First-principles data

crystal	symmetry	theory	result	observed
Sc2Fe3Si5	No. 128	r²SCAN	D_calc 4.95 g/cm³; energy relative to the most stable decomposition products -7 meV per atom; E_coh per atom 5.09 eV/atom; D(E_F) 0.36 per eV per atom	density = 4.82 g/cm³
rhombohedral YOF	No. 166	HSE	computed E_g (direct) 6.64 eV	band gap = 7.2 eV (powder)